Simulation summary

Cd3HgS3Se (#8) was studied in DFT-PBEsol, where its V/N equals 25.7 Å^3/atom. Within PET-OMat-S (machine-learned potential), Cu2CoRhAl7 (#5) is found to have a V/N of 14.1 Å^3/atom. Within MACE-MPA-0 (machine-learned potential), BaSbP2 (C2/m) is found to have a V/N of 28.2 Å^3/atom. Within r2SCAN+SOC, ordered Zn0.5Cd0.5O (#8) is found to have a V/N of 13.8 Å^3/atom. Within vdW-DF2, Ba2SrCaBi2 (P-4m2) is found to have a V/N of 43.9 Å^3/atom. Within WC, Ba2SH2 (#164) is found to have a V/N of 24.8 Å^3/atom. AlSiO3 (#162) was studied in DFT (LDA), where its V/N equals 10.6 Å^3/atom. Within SevenNet-0 (machine-learned potential), NdScGe (#139) is found to have a V/N of 25.0 Å^3/atom. Ca3PdZn8 (#12) was studied in DFT-r2SCAN, where its V/N equals 18.1 Å^3/atom. Within EAM (force field), Pt2PdNi6 (#136) is found to have a V/N of 11.9 Å^3/atom. NaMn3O6 (#12) was studied in MACE-MPA-0 (machine-learned potential), where its V/N equals 13.0 Å^3/atom. Within DFT-PBEsol, BaMgAgGa (#160) is found to have a V/N of 27.4 Å^3/atom. Ca2Pd2Bi (#127) was studied in PET-MAD-S 1.6 (machine-learned potential) (remark: doubtful: it relaxed to a cell whose proportions differ from the given one's by over 8%), where its V/N equals 23.3 Å^3/atom. RbNa2H3 (#71) was studied in DFT-r2SCAN, where its V/N equals 18.3 Å^3/atom. Within DFT-PBEsol, Ba3Mg4La (#123) is found to have a V/N of 36.5 Å^3/atom. Within MACE-MPA-0 (machine-learned potential), K4Ag2Au2Se3S (#44) is found to have a V/N of 28.2 Å^3/atom. Ag2FeSnSe4 (#31) was studied in DFT-PBEsol (remark: not the ground state), where its V/N equals 25.3 Å^3/atom. RbAlF2Cl2 (P4/mmm) was studied in DFT-PBEsol, where its V/N equals 19.0 Å^3/atom. AuIn2 (#140) was studied in DFT-PBEsol, where its V/N equals 21.6 Å^3/atom. In the lab, AuIn2 (Fm-3m) shows a volume of 22.91 Å³/atom (diffraction). SrSbO2Cl (#11) was studied in SevenNet-0 (machine-learned potential), where its V/N equals 22.1 Å^3/atom. rock-salt gallium monophosphide (#225) was studied in BEEF-vdW, where its V/N equals 17.3 Å^3/atom. Experimentally, GaP (F-43m) has a volume of 20.24 Å³/atom (diffraction). Ti2VIr (#225) was studied in DFT-PBEsol, where its V/N equals 14.4 Å^3/atom. Within DFT-r2SCAN, HfV3 (Fm-3m) is found to have a V/N of 15.3 Å^3/atom. Within SevenNet-0 (machine-learned potential), CsRbNa4AsP (#5) (remark: doubtful: it relaxed to a cell whose proportions differ from the given one's by over 8%) is found to have a V/N of 33.4 Å^3/atom.